1. Ga2Al3As4Sb [R3m], (11-20) surface, 8.2 Å film: DFT-PBEsol VBM depth below vacuum 5.06 eV
2. Mo2S3Se [Pmn21], neutral Mo vacancy (next to 3 S and 3 Se), 24-atom cell, from the pure elements: rVV10 (remark: doubtful: it includes the strain energy of another functional's geometry) E_form 5.02 eV
3. trigonal Si3Ge2Sn(11-20) slab [P3m1, #156], H-passivated thin film, t = 8.1 Å: revTPSS E_vac − E_CBM 3.46 eV
4. tetragonal Sn3CuO4 [P4mm, #99], lithium substituting for copper, on 1 of 4 sublattice sites: PET-OMat-S (machine-learned potential) (remark: doubtful: it includes the strain energy of another functional's geometry) substitutional energy -2.53 eV
5. trigonal InGa2N3(10-10) slab [P-3m1, #164], thickness t = 5.3 Å: DFT-PBEsol computed energy gap 0.00 eV
6. monoclinic V2CdZnO7 [C2, #5]: DFT-PBEsol shear sound speed (polycrystalline) 2.290 km/s, Debye temperature from elastic constants 328.3 K
7. FeSi-type ruthenium monosilicide(001) slab [P213, #198], thickness t = 7.1 Å: DFT-PBE electron work function 4.69 eV
8. cubic Ga4P3N [P-43m, #215], selenium substituting for nitrogen, on 1 of 4 sublattice sites: MACE-MPA-0 (machine-learned potential) substitutional energy -1.82 eV
9. trigonal Zr2HfSe6 [P-31m, #162]: PBE+D3(BJ) heat of formation -1.35 eV per atom
10. trigonal Mo3TaN4 [P-3m1, #164]: DFT-PBEsol lowest q = 0 optical phonon frequency ν_opt (minus sign if imaginary) 106.4 cm⁻¹
11. rhombohedral Ir4SiGe3 [R3, #146], neutral germanium antisite on the silicon site, 32 atoms per supercell: DFT-PBEsol density of states N(E) averaged over approximately EF ± 0.4 eV 0.213 states/eV per atom
12. trigonal platinum(IV) sulfide [P-3m1, #164]: PET-MAD-S 1.6+D3(BJ) (machine-learned potential) (remark: doubtful: it relaxed to a cell whose proportions differ from the given one's by over 8%) volume 18.5 Å3/atom; vs observed: volume 18.26 Å³/atom (diffraction)
13. tetragonal MoCSi [I4mm, #107], arsenic substituting for carbon, on 1 of 9 sublattice sites: DFT-PBEsol density of states N(E) averaged over approximately EF ± 0.4 eV 0.475 states/eV per atom
14. W2MoTe6, 2D slab: WC (remark: doubtful: it includes the strain energy of another functional's geometry) alloy formation energy referenced to the corresponding MoTe2 and WTe2 sheets -1.045 meV per atom
15. ScTaB2 [Pmn21], (110) surface, 8.4 Å film: DFT-PBEsol mean NN distance 2.067 Å, height difference between the highest and lowest nuclei in the film 7.808 Å, min. internuclear distance 1.780 Å
16. CdMnTe2 [P-3m1], (10-10) surface, 11.0 Å film: DFT-PBE (remark: not the ground state) mean NN distance 2.906 Å, height difference between the highest and lowest nuclei in the film 9.880 Å, min. internuclear distance 2.823 Å
17. tetragonal GaScAlN3(110) slab [I4mm, #107], thickness t = 4.3 Å: DFT-PBE VBM depth below vacuum 4.07 eV
18. rhombohedral Al2PAs [R3m, #160], neutral phosphorus antisite on the arsenic site, 64 atoms per supercell: DFT-PBE average outward relaxation of the first-neighbor shell around the defect -0.065 Å, largest host-atom relaxation distance 0.065 Å
19. tetragonal IrNi [P4/mmm, #123]: MACE-MPA-0 (machine-learned potential) (remark: doubtful: the cell and its end members may not have kept one structure) mixing enthalpy (reference states: Ir and Ni, both in space group Fm-3m) 62.43 meV per atom
20. trigonal WSSe [P-3m1, #164], 2D slab, 4 layers thick: r2SCAN+D3(BJ) computed direct gap Eg,dir 1.784 eV; vs observed: WSSe (alloy, P63/mmc): optical gap 1.77 eV (1 layer, micro-photoluminescence peak)
21. rhombohedral WSiC2(11-20) slab [R3m, #160], thickness t = 6.2 Å: rev-vdW-DF2 (remark: doubtful: it includes the strain energy of another functional's geometry) surface energy γ 2.32 J/m^2
22. hexagonal MoSSe [P63mc, #186], 2D slab, 2 layers thick: PBE+D3(BJ) (remark: doubtful) E_vac − E_CBM 3.59 eV
23. orthorhombic AlB3P2Sb2 [Cmm2, #35], selenium substituting for phosphorus, on 1 of 8 sublattice sites: DFT (LDA) density of states N(E) averaged over approximately EF ± 0.4 eV 0.124 states/eV per atom
24. trigonal Ta6CN2 [P312, #149]: MACE-MPA-0 (machine-learned potential) heat of formation -0.79 eV per atom